Calculated properties

Formula & Symmetry & Case & Theory & Remark & Result & experimental value \\
\hline
wolframite-type GaTaO$_{4}$ & - & nickel incorporated on the gallium sublattice ($\mathrm{Ni_{Ga}}$), 25% Ni & DFT-HSE06 & doubtful & calculated maximum gap around the Fermi energy 2.025 eV & undoped GaTaO4 (P2/c): band gap = 4.61 eV (powder, diffuse reflectance) \\
SrTa2O6 & Pnma & As substituting for O (site 2 of 4), 1 in 24 & evGW@r²SCAN & doubtful & calculated maximum gap around the Fermi energy 2.287 eV & undoped SrTa2O6 (Pnma): band gap = 4.4 eV (powder, diffuse-reflection absorption spectroscopy) \\
InAl$_{3}$P$_{2}$As$_{2}$ & Amm2, no. 38 & - & DFT-HSE06 & - & calculated maximum gap around the Fermi energy 1.616 eV; calculated HOMO-LUMO gap 1.616 eV & - \\
Cu2ZnSnS4 & I-4 & Ti substituting for Sn, 1 in 5 & Hartree-Fock & - & calculated maximum gap around the Fermi energy 9.069 eV; calculated HOMO-LUMO gap 9.069 eV & - \\
Ti$_{3}$GeO$_{8}$ & P-4m2, no. 115 & niobium incorporated on the titanium sublattice ($\mathrm{Nb_{Ti}}$) (site 1 of 2), 1 in 12 & DFT-HSE06 & doubtful: the k-mesh, or the interpolation on it, may be too coarse & calculated maximum gap around the Fermi energy 3.434 eV; total spin magnetic moment of the cell 0.000 μ_B; largest on-site spin moment 0.000 μ_B & - \\
anatase (TiO$_{2}$) & - & phosphorus incorporated on the oxygen sublattice ($\mathrm{P_{O}}$), 1 in 20 & DFT-PBEsol & doubtful & calculated maximum gap around the Fermi energy 0.620 eV & undoped TiO2 (I41/amd): band gap = 3.4 eV \\
wurtzite ZnS & P63mc & Ca substituting for Zn, 1 in 18 & DD-RSH-CAM & - & calculated maximum gap around the Fermi energy 4.178 eV; calculated HOMO-LUMO gap 4.178 eV & undoped ZnS (2H, P63mc): band gap = 3.91 eV (2 K, gap at Gamma) \\
CaGe2O5 & P-1 & - & evGW0@r²SCAN & - & calculated maximum gap around the Fermi energy 5.495 eV; calculated HOMO-LUMO gap 5.495 eV & - \\
SrBiVO$_{5}$ & P-1, no. 2 & chlorine incorporated on the oxygen sublattice ($\mathrm{Cl_{O}}$) (site 3 of 5), 1 in 20 & DFT-HSE06 & - & calculated maximum gap around the Fermi energy 2.279 eV; calculated HOMO-LUMO gap 1.580 eV; total spin magnetic moment of the cell 1 μ_B; largest on-site spin moment 0.168 μ_B & - \\
BaMg$_{2}$S$_{3}$ & Immm, no. 71 & neutral vacancy on the magnesium sublattice ($\mathrm{V_{Mg}}$), 30-atom cell & B3LYP & doubtful: the moment doesn't fit the electron count, so bands are partly filled on this k-mesh & calculated maximum gap around the Fermi energy 2.547 eV; calculated HOMO-LUMO gap 0.000 eV; total spin magnetic moment of the cell 1.75 μ_B; largest on-site spin moment 0.385 μ_B & - \\
Cd$_{5}$S$_{2}$Se$_{3}$ & I-4m2, no. 119 & - & DFT-PBEsol & - & calculated maximum gap around the Fermi energy 0.630 eV; calculated HOMO-LUMO gap 0.630 eV & - \\
Sn2OF5 & C2/m & Se substituting for O, 1 in 4 & DFT-HSE06 & - & calculated maximum gap around the Fermi energy 3.525 eV; calculated HOMO-LUMO gap 3.525 eV & - \\
Ga$_{2}$Te$_{5}$ & I4/m, no. 87 & titanium incorporated on the tellurium sublattice ($\mathrm{Ti_{Te}}$) (4-fold site), 1 in 40 & revM11 & - & calculated maximum gap around the Fermi energy 5.493 eV; calculated HOMO-LUMO gap 5.493 eV; total spin magnetic moment of the cell 2 μ_B; largest on-site spin moment 1.682 μ_B & Ga2Te5 (I4/m): smallest direct gap = 1.36 eV (film, optical absorption corrected for scattering) \\
alpha-tellurium(IV) oxide & - & Te-site Au, substituted fraction x = 1/8 & revTPSS & - & calculated maximum gap around the Fermi energy 1.344 eV; calculated HOMO-LUMO gap 0.000 eV & undoped TeO2 (α, P41212): optical gap = 3.75 eV \\
Ba2MgAl2As4 & C2/m & neutral Al vacancy, 36-atom cell & PBEsol+D3(BJ) & - & calculated maximum gap around the Fermi energy 0.632 eV; calculated HOMO-LUMO gap 0.000 eV & - \\
Cd$_{10}$Hg$_{2}$SbSe$_{11}$ & R3, no. 146 & - & r²SCAN+D3(BJ)-ATM & - & calculated maximum gap around the Fermi energy 0.437 eV; calculated HOMO-LUMO gap 0.000 eV & - \\
ZrVO$_{4}$ & C2/m, no. 12 & fluorine incorporated on the oxygen sublattice ($\mathrm{F_{O}}$) (site 2 of 4), 12.5% F & DFT-HSE06 & - & calculated maximum gap around the Fermi energy 2.594 eV; calculated HOMO-LUMO gap 2.594 eV; total spin magnetic moment of the cell 3 μ_B; largest on-site spin moment 1.632 μ_B & - \\
2H-SiC & P63mc & Br substituting for C, 1 in 36 & DFT-r2SCAN & - & calculated maximum gap around the Fermi energy 1.967 eV; calculated HOMO-LUMO gap 0.000 eV & undoped SiC (2H, P63mc): band gap = 3.3 eV (298 K, indirect, approximate) \\
YScAl$_{2}$N$_{4}$ & C2/m, no. 12 & - & DFT-r2SCAN & - & calculated maximum gap around the Fermi energy 1.233 eV; calculated HOMO-LUMO gap 1.233 eV & - \\
Mg$_{2}$SeTe & R-3m, no. 166 & neutral interstitial magnesium ($\mathrm{Mg_{i}}$), 52-atom cell & mBEEF & doubtful: the moment doesn't fit the electron count, so bands are partly filled on this k-mesh & calculated maximum gap around the Fermi energy 0.889 eV; calculated HOMO-LUMO gap 0.000 eV & - \\
ScGa$_{3}$Al$_{2}$N$_{6}$ & R3, no. 146 & carbon incorporated on the nitrogen sublattice ($\mathrm{C_{N}}$) (site 2 of 4), 1 in 24 & DFT-HSE06 & - & calculated maximum gap around the Fermi energy 2.497 eV; calculated HOMO-LUMO gap 1.167 eV; total spin magnetic moment of the cell 1 μ_B; largest on-site spin moment 0.426 μ_B & - \\
LaY$_{4}$LuO$_{9}$ & Cm, no. 8 & nitrogen incorporated on the oxygen sublattice ($\mathrm{N_{O}}$) (next to 2 La and 3 Y), 1 in 27 & DFT-HSE06 & - & calculated maximum gap around the Fermi energy 2.457 eV; calculated HOMO-LUMO gap 2.216 eV; total spin magnetic moment of the cell 1 μ_B; largest on-site spin moment 0.799 μ_B & - \\
Ga$_{5}$AlP$_{5}$Sb & Pmm2, no. 25 & - & DFT-HSE06 & - & calculated maximum gap around the Fermi energy 1.593 eV; calculated HOMO-LUMO gap 1.593 eV & - \\
pyrite-type PdN$_{2}$ & - & - & DFT-HSE06 & - & calculated maximum gap around the Fermi energy 1.002 eV; calculated HOMO-LUMO gap 1.002 eV & - \\
Na2CdSnTe4 & I-4 & Pb substituting for Sn, 1 in 4 & DFT-r2SCAN & - & calculated maximum gap around the Fermi energy 0.966 eV; calculated HOMO-LUMO gap 0.966 eV & - \\
monoclinic ZrO$_{2}$ & P2$_{1}$/c, no. 14 & rhodium incorporated on the zirconium sublattice ($\mathrm{Rh_{Zr}}$), 1 in 8 & PBEsol+SOC & - & calculated maximum gap around the Fermi energy 1.588 eV; calculated HOMO-LUMO gap 0.064 eV & undoped ZrO2 (P21/c): band gap = 5.5 eV \\
PdAgO$_{2}$ & C2/m, no. 12 & neutral vacancy on the oxygen sublattice ($\mathrm{V_{O}}$) (3-fold site), 24-atom cell & DFT-HSE06 & - & calculated maximum gap around the Fermi energy 0.778 eV; calculated HOMO-LUMO gap 0.778 eV & - \\
Ge$_{8}$SSe$_{6}$Te & Pm, no. 6 & gallium incorporated on the germanium sublattice ($\mathrm{Ga_{Ge}}$) (site 1 of 8), 1 in 16 & rVV10 & - & calculated maximum gap around the Fermi energy 0.338 eV; calculated HOMO-LUMO gap 0.000 eV & - \\
NiSeO$_{3}$ & Pnma, no. 62 & neutral vacancy on the nickel sublattice ($\mathrm{V_{Ni}}$), 40-atom cell & DFT-HSE06 & not the ground state & calculated maximum gap around the Fermi energy 1.348 eV; calculated HOMO-LUMO gap 0.951 eV; total spin magnetic moment of the cell 12 μ_B; largest on-site spin moment 1.767 μ_B & - \\
BeO & Pm-3n, no. 223 & neutral vacancy on the oxygen sublattice ($\mathrm{V_{O}}$), 48-atom cell & DFT-HSE06 & - & calculated maximum gap around the Fermi energy 4.577 eV; calculated HOMO-LUMO gap 4.577 eV & undoped BeO (P63mc): band gap = 10.6 eV \\
Na$_{3}$Ca$_{3}$InP$_{4}$ & P6$_{3}$mc, no. 186 & - & DFT-HSE06 & - & calculated maximum gap around the Fermi energy 1.677 eV; calculated HOMO-LUMO gap 1.677 eV & - \\
K4Cu2AsSb & Amm2 & Ge substituting for As, 1 in 4 & DFT-HSE06 & - & calculated maximum gap around the Fermi energy 0.318 eV; calculated HOMO-LUMO gap 0.300 eV; total spin magnetic moment of the cell 1 μ_B; largest on-site spin moment 0.208 μ_B & - \\